DFT results

hcp Y, -0.75% uniaxial deformation along [11-20] by MEAM (force field) -> strain-induced change in total energy 0.368 meV per atom, uniaxial normal stress (compression negative) -0.476 GPa
Cu2InAlO4 [P-3m1], +3% biaxial strain in the (10-10) plane by SevenNet-l3i5 (machine-learned potential) -> strain-induced change in total energy 20.40 meV per atom, avg. in-plane stress (+ = tension) 8.681 GPa
Al4 Mg1 O8 Zn1 [No. 216] by PBEsol -> formation energy -2.88 eV per atom
As5 Ga1 In5 Sb1 [No. 156] by r2SCAN -> volume per atom 28.6 Å^3/atom
B1 N1 [No. 42] by LDA (VWN) -> calculated Eg^dir 4.363 eV; vs experiment: B1 N1 (hexagonal (h-B1 N1), P63/mmc): smallest direct gap 6.45 eV (film, doped, 300 K, photocurrent excitation spectroscopy)
Re1 S1 Se1 [No. 2] by PBE+D3(BJ) (remark: doubtful) -> effective mass of electrons 0.75 m₀
ordered In0.8Ga0.2Bi [No. 160], +2.25% biaxial (0001) strain at constant perpendicular cell length by PBE+D3(BJ) (remark: doubtful) -> average DOS within approximately ±0.2 eV of the Fermi level 0.126 states/eV per atom
Ca2 Cd6 Ge1 Si1 [No. 99] by PBEsol -> volume per atom 23.0 Å^3/atom
Ni3 Pd1 [No. 123], uniaxial [110] strain of -3.6%, laterally clamped by revPBE -> average DOS within approximately ±0.2 eV of the Fermi level 1.682 states/eV per atom, spin polarization near the Fermi level -78.96 %, maximum site-projected spin moment 0.730 Bohr magnetons
InAl3N4 [Pm] by PBEsol -> volume per atom 11.6 Å^3/atom
In1 S1, 2D sheet, same cell size and shape as InSe by PBE -> calculated band gap Eg 1.03 eV
rock-salt SnP [No. 225], +4.5% uniaxial deformation along [001] by PBE+D3(BJ) -> average DOS within approximately ±0.2 eV of the Fermi level 0.346 states/eV per atom, mean magnitude of the group velocity on the Fermi surface 12.63 10⁵ m/s, strain-induced change in total energy 19.73 meV per atom, uniaxial normal stress (compression negative) 6.062 GPa
LiBaGaF6 [P-31c] by SevenNet-0+D3(BJ) (machine-learned potential) -> G_VRH 20.62 GPa, E_Hill 54.31 GPa, elastic constant C11 75.09 GPa, elastic constant C12 33.21 GPa, elastic constant C13 37.28 GPa, elastic constant C33 79.42 GPa
InAl3As4 [Amm2] by PBE0@PBE -> calculated band gap Eg 2.58 eV
Cs1 F6 Hf1 Rb1 [No. 156], uniaxial [11-20] strain of +3%, laterally clamped by HSE06@PBE -> calculated Eg^dir 9.071 eV
GeSi2O6 [C222], at 6 GPa by PBE -> effective mass of electrons 0.56 m₀